{"compound": "Al2 N4 Sn1 Zn1", "space_group": "Pm", "system": "+2% isotropic strain within the (001) plane", "method": "LDA", "calculated E_g [eV]": 0.76}
{"compound": "C40 CrSi2", "space_group": "P6222", "system": "[0001] axis strained uniaxially by -0.5%", "method": "LDA", "calculated E_g [eV]": 0.30, "lab value": "unstrained CrSi2 (C40, P6222): band gap = 0.35 eV (thermal gap, resistivity and Hall effect)"}
{"compound": "Te2 V1", "space_group": "P-3m1", "method": "HSE06", "calculated E_g [eV]": 0.00}
{"compound": "AsP", "space_group": "C2/m", "method": "HSE06", "calculated E_g [eV]": 0.00, "lab value": "P0.5As0.5 (alloy, Cmce): band gap = 0.26 eV (absorption edge from polarised infrared reflection)"}
{"compound": "Mg1 Mn1 Ru2", "space_group": "R-3m", "system": "biaxially strained by +3% in the (0001) plane, cell otherwise fixed", "method": "BEEF-vdW", "calculated E_g [eV]": 0.00}
{"compound": "Se8 Sn3 Zr1", "space_group": "P-3m1", "method": "PBEsol0", "calculated E_g [eV]": 1.53}
{"compound": "CsRbSrH4", "space_group": "Cmcm", "system": "on the lattice of CsRbCaH4", "method": "HSE06", "calculated E_g [eV]": 3.78}
{"compound": "Rh5CuAl6", "space_group": "Cmmm", "method": "optB86b-vdW", "calculated E_g [eV]": 0.00}
{"compound": "As1 Se1", "space_group": "P21/c", "method": "SCAN0", "calculated E_g [eV]": 2.60, "lab value": "As1 Se1 (amorphous): optical gap = 1.55 eV (298 K, photon energy where absorption coefficient is about 8 cm-1, optical transmission)"}
{"compound": "Ge1 Ni2 S4", "space_group": "Fd-3m", "method": "LDA", "calculated E_g [eV]": 0.00}
{"compound": "Te", "space_group": "Pm-3m", "system": "pressurized to 6 GPa", "method": "r2SCAN", "calculated E_g [eV]": 0.00, "lab value": "Te (P3221) at ambient pressure: band gap = 0.33 eV"}
{"compound": "K4 Ni1 O4", "space_group": "C2/m", "system": "without spin polarization", "method": "optB88-vdW", "calculated E_g [eV]": 0.00}
{"compound": "Cl6 Cu1 In1 Ti1", "space_group": "P312", "system": "+1.5% isotropic strain within the (0001) plane", "method": "PBEsol", "calculated E_g [eV]": 0.18}
{"compound": "KTaN2", "space_group": "Fd-3m", "method": "mBEEF", "calculated E_g [eV]": 2.01, "lab value": "KTaN2 (Pbca): band gap = 2.5 eV (powder, diffuse reflectance)"}
{"compound": "Mn1 Se1", "space_group": "P-3m1", "system": "+2% isotropic strain within the (0001) plane", "method": "TPSSh", "calculated E_g [eV]": 2.16, "lab value": "unstrained Mn1 Se1 (NaCl type, Fm-3m): band gap = 2.5 eV"}
{"compound": "P5 Y1", "space_group": "P21/m", "system": "[100] axis strained uniaxially by +3%", "method": "TASK", "calculated E_g [eV]": 0.56}